Simulation summary

Crystal  Space group  System  Method  Remark  Magnetic moment [μB/atom]  experiment
copper iron diselenide  P-42m, No. 111  -  r2SCAN  not the ground state  0.97  -
Fe2Ni3  I4/mmm, No. 139  -  WC  -  1.40  Fe0.4Ni0.6 (alloy, Fm-3m): saturation moment per atom 1.5 μB (magnetisation)
CdCo2SiO5  P4/nmm, No. 129  -  r2SCAN  -  0.00  -
NiZnV2O7  C2, No. 5  -  PBE+U  -  0.18  -
CdMn2GeO6  P-3m1  -  optB88-vdW  -  0.67  -
Sc3FeSi2  Pnma, No. 62  -  PBE  -  0.00  -
BiFe2AlO6  R3, No. 146  -4.5% biaxial strain in the (0001) plane  PBE  -  0.00  -
Cs6TiVO7  Pc, No. 7  -  PBE+U  -  0.07  -